crystal, space group, system, theory, remark, highest phonon wavenumber at q = 0 (without LO–TO splitting) [1/cm], experiment
orthorhombic ordered In0.8Ga0.2As, No. 44, -, r2SCAN, without LO-TO splitting, 245, "In0.8Ga0.2As (alloy, F-43m): highest zone-centre phonon = 250 cm⁻¹ (far-infrared reflectivity)"
trigonal Se, P3121, -, r²SCAN+D3(BJ), without LO-TO splitting, 234, "highest zone-centre phonon = 237 cm⁻¹ (trigonal, A1 mode, Raman scattering)"
cubic Hf2MnRu intermetallic, No. 225, same cell size and shape as Ta2MnRu, r2SCAN, without LO-TO splitting, 246, -
rhombohedral potassium lithium arsenide (K2LiAs), No. 160, -, PET-MAD-S 1.6 (machine-learned potential), without LO-TO splitting, 286, -
orthorhombic Y2RhAuAl4 intermetallic, No. 38, -, PBEsol, without LO-TO splitting, 366, -
monoclinic WSeTe, No. 12, -, r²SCAN+D3(BJ), without LO-TO splitting, 297, -
WC-type MoN, -, +0.75% [1-100]/[11-20] shear strain, r2SCAN, without LO-TO splitting, 506, -
γ''-NbNi3, I4/mmm, +1% uniaxial strain along [001], PET-OMat-S (machine-learned potential), without LO-TO splitting, 234, -
monoclinic Co2SbAsS2, No. 4, uniaxially strained by +1% along [001], r2SCAN, without LO-TO splitting, 390, -
tetragonal BaAuZn3 intermetallic, No. 107, -, HISS, doubtful: it relaxed to a cell whose proportions differ from the given one's by over 8%; without LO-TO splitting, 148, -
orthorhombic ordered In0.5Al0.5As0.75P0.25, No. 25, -, PBEsol, without LO-TO splitting, 390, -
rhombohedral NbAl5 intermetallic, No. 167, -, PET-OMAD-S (machine-learned potential), without LO-TO splitting, 371, -
trigonal Pd2Mg3 intermetallic, No. 164, -, PBEsol, without LO-TO splitting, 288, -
trigonal HfSnS2Te2, No. 156, -, HSE06+D3(BJ), without LO-TO splitting, 313, -
trigonal ordered ZnS0.5Te0.5, No. 156, "uniaxially strained by +3% along [11-20], zero transverse strain", r2SCAN, without LO-TO splitting, 319, -
hexagonal BaPdGa intermetallic, No. 187, -, r2SCAN, without LO-TO splitting, 179, -
tetragonal ruthenium selenide (RuSe2), No. 136, -, MACE-MPA-0 (machine-learned potential), without LO-TO splitting, 251, -
orthorhombic Hf2NbRh6Zn3 intermetallic, No. 71, uniaxially strained by -2.25% along [010], r2SCAN, without LO-TO splitting, 227, -
YPd2Sn, Fm-3m, -, AM05, without LO-TO splitting, 175, -
orthorhombic InPO4, No. 65, +3.6% [010]/[100] shear strain, HSE06, without LO-TO splitting, 896, -
rhombohedral ordered Sc0.2In0.6Al0.2N, No. 160, uniaxially strained by +2% along [1-100], PBEsol, without LO-TO splitting, 719, -
Ta2W2Mo, I4mm, +1% uniaxial strain along [100], EAM (force field), without LO-TO splitting, 202, -
trigonal Y2O2Te, No. 164, -, r2SCAN, without LO-TO splitting, 456, -
C15 TaV2, No. 227, uniaxially strained by -3% along [110], r2SCAN, without LO-TO splitting, 364, -
trigonal Cd2HgS2Te, No. 156, -, PBEsol, without LO-TO splitting, 284, -
CuGaCl4, I-4, "+2% biaxial strain in the (001) plane, other dimensions held", r2SCAN, without LO-TO splitting, 356, -
RbYRuH6, F-43m, on the lattice of KYRuH6, r2SCAN, without LO-TO splitting, 1815, -
tetragonal ordered HgBr0.5I0.5, No. 101, same cell size and shape as Au2BrI, r²SCAN+D3(BJ), without LO-TO splitting, 154, -
cubic LiCa4B3N6, No. 229, -, r2SCAN, without LO-TO splitting, 1763, -
rhombohedral ordered Mg0.4Zn0.6S0.8Te0.2, No. 160, (0001) plane strained biaxially by -0.75%, SevenNet-0 (machine-learned potential), without LO-TO splitting, 375, -
monoclinic rubidium sodium indium chloride (Rb2NaInCl4), No. 10, same cell size and shape as Rb2NaInBr4, PBEsol, without LO-TO splitting, 137, -
cubic CrFeCoPb intermetallic, No. 216, same cell size and shape as CrFeCoGe, r2SCAN, without LO-TO splitting, 317, -